Compound  Symmetry  Case  lab value  Theory  Plasma energy of the free electrons [eV]
In6Ga  P21/c, no. 14  -  -  r2SCAN, from the optical spectrum  5.11
MgTaN2  P63/mmc  -  -  r2SCAN, from the optical spectrum  2.66
NbTeS4  Cmc21, no. 36  -  -  r2SCAN, from the optical spectrum  3.20
Mg2PtGa  F-43m, no. 216  -  -  r2SCAN, from the optical spectrum  6.91
K6SrBi  P4/nmm, no. 129  wavelength: 633, thickness: 10  -  r2SCAN, from the optical spectrum  2.25
ZnSc8Ti9N18  P-31m  -  -  r2SCAN, from the optical spectrum  3.59
Ac4SbS3  C2/m, no. 12  -  -  r2SCAN, from the optical spectrum  3.65
Mg3Cu8Sn  R3m, no. 160  -  -  r2SCAN, from the optical spectrum  5.21
3R-TaS2  R3m, no. 160  wavelength: 633, thickness: 10  TaS2 (P63/mmc): plasma energy 2.98 eV (roughly, in the basal plane, from the integrated optical conductivity, on a single crystal)  r2SCAN, from the optical spectrum  3.00
LiMgGa  Pnma, no. 62  -  -  r2SCAN, from the optical spectrum  3.83
Th2SBr2  R-3m, no. 166  -  -  r2SCAN+rVV10, from the optical spectrum  3.55
In8Hf2O15  C2/c  wavelength: 633, thickness: 10  -  r2SCAN, from the optical spectrum  2.68